Simulation summary

As measured, PtSi (Pnma) has a volume of 14.79 Å³/atom (diffraction). HISS predicts that orthorhombic platinum silicide has a volume of 15 Å³/atom.

PBEsol+DMFT predicts that orthorhombic Co2NiSi2Ti (#31) has a maximum long-time d-shell magnetic moment in the paramagnetic phase of 0.169 Bohr magnetons, a max. instantaneous d moment of 1.601 Bohr magnetons and a quasiparticle mass enhancement of 1.304.

vdW-DF3-opt2 gives tetragonal Cu2GeLaSi (#107) a density of states within about 0.4 eV of the Fermi energy of 0.281 states/eV per atom.

DFT-HSE06 predicts that trigonal Al2C2CrNb3(11-20) (#156) (4.6 Å film) has a work function φ of 3.8 eV.